Crystal	Symmetry	System	Method	Volume per atom [A^3/atom]	experiment
LiCa2FeN2	P4_2/mcm, tetragonal	-	DFT (r2SCAN)	15	-
SrPdPb2Bi	I4mm, tetragonal	-	DFT (r2SCAN)	30	-
Pb2S4O6(SO4)	C2	-	DFT (PBE)	18	-
GdMgPb	I4/mmm, tetragonal	-	DFT (r2SCAN)	27	-
YMgAu	P-62m, hexagonal	-	DFT (PBE)	23	-
Ca2Tb3Si3	P63/mcm	-	DFT (PBEsol)	25	-
YbSb2O4Br	P4/mmm	-	DFT (r2SCAN)	16	-
NaMnFeF7	Cc, monoclinic	-	r2SCAN+U	14	-
HfMoC2	Pnma, orthorhombic	-	DFT (r2SCAN)	12	-
Na2PdCl5	P-1	no spin	DFT (r2SCAN)	25	-
AgPS3	C2/m, monoclinic	-	r2SCAN+rVV10	21	volume 21.13 Å³/atom (diffraction)
RbBr3	P4/mmm, tetragonal	-	r2SCAN+rVV10	41	-